First-principles data

HSE06 hybrid DFT run on Pt6HfY [P4/mmm, #123] finished: DOS within ~0.2 eV of E_F = 0.339 states/eV per atom
PBEsol+U run on RuTiO3 [R-3m, #166] finished: DOS within ~0.2 eV of E_F = 0.548 states/eV per atom, largest local magnetic moment (spin contribution) = 0.000 μB
r2SCAN meta-GGA run on Cu2GeO3 [Cc, #9] (remark: doubtful: the gap is so narrow that the bands may be inverted) finished: conduction-band effective mass = 0.73 m₀
HSE06 hybrid DFT run on NaHgF3 [R3c] finished: E_form = -2.04 eV per atom
SCAN run on C40 tantalum disilicide [P6422, #181], biaxially strained by +0.75% in the (0001) plane finished: DOS within ~0.2 eV of E_F = 0.330 states/eV per atom
r2SCAN+SOC run on IrLu5LaS2 [Amm2, #38] finished: E_form = -0.96 eV per atom
r2SCAN meta-GGA run on PdCuAg2K2S4 [Cm, #8], in the unit cell of K2Na2CuPdS4 (remark: doubtful: a control may not isolate what it is meant to, or may not be quite as described) finished: mean nearest-neighbour distance = 2.536 Å, Ag-site bond distance averaged over the first neighbor shell = 2.872 Å
OFR2 run on In2Pd [Fm-3m, #225] finished: DOS within ~0.2 eV of E_F = 0.373 states/eV per atom, Fermi-surface average of v_F = 11.74 10⁵ m/s
GGA-PBEsol run on MgFeHf2 [P4/mmm, #123] finished: atomic volume = 18.5 Å^3/atom
GGA-PBEsol run on MgNiGaO4 [Imma], +1% biaxial strain in the (100) plane finished: atomic volume = 10.0 Å^3/atom
GGA-PBEsol run on SnAlLiSc [Pmmm, #47] finished: bulk elastic modulus = 66 GPa
optPBE-vdW run on InCdCsCl6 [P312, #149] finished: lowest q = 0 optical phonon frequency ν_opt (minus sign if imaginary) = 39.91 cm^-1
spline MEAM (force field) run on molybdenum, uniaxial strain ∥ [001]: +2.4% finished: atomic volume = 16.1 Å^3/atom [measured: unstrained Mo (Im-3m): volume 15.57 Å³/atom (diffraction)]
Stillinger-Weber (force field) run on Zn6SSe2Te3 [Pm, #6], biaxially strained by -3% in the (001) plane finished: atomic volume = 24.2 Å^3/atom
TPSS run on Ga8P7Sb [I-42m, #121], biaxially strained by +0.8% in the (001) plane finished: calculated E_g = 1.25 eV
PBE0 run on Nb2La2SrO9 [I4/mmm, #139] finished: calculated E_g = 3.82 eV
HSE06 hybrid DFT run on BiCuTe3 [Cmc21, #36] (remark: doubtful) finished: conduction-band effective mass = 0.31 m₀
DFT-LDA run on strontium aluminum niobate [Fm-3m, #225], biaxially strained by +2.25% in the (111) plane finished: calculated direct gap E_g,dir = 2.895 eV
HSE06+D3(BJ) run on C4N5Se3 [P-1, #2], in the unit cell of C4N5S3 finished: calculated E_g = 0.00 eV
r2SCAN meta-GGA run on NbSn2S6, ultrathin sheet (remark: without LO-TO splitting) finished: highest phonon wavenumber at q = 0 (without LO–TO splitting) = 340 cm^-1
rVV10 run on CdTeMoO6 [P-421m, #113], uniaxial strain ∥ [110]: +1% finished: strain energy = 0.480 meV atom⁻¹, σ_uniaxial (tensile > 0) = 1.060 GPa
r2SCAN meta-GGA run on Ga6Ba4O12S [I-43m, #217] finished: E_form = -2.43 eV per atom
r2SCAN meta-GGA run on SnGe3Si10 [R3m], +1% biaxial strain in the (0001) plane finished: atomic volume = 21.9 Å^3/atom
PBEsol+SOC run on UCuP2 [I4/mmm] (remark: doubtful) finished: magnetic moment per atom = 0.28 μB per atom [measured: saturation moment per atom 0.245 μB (single crystal, magnetisation)]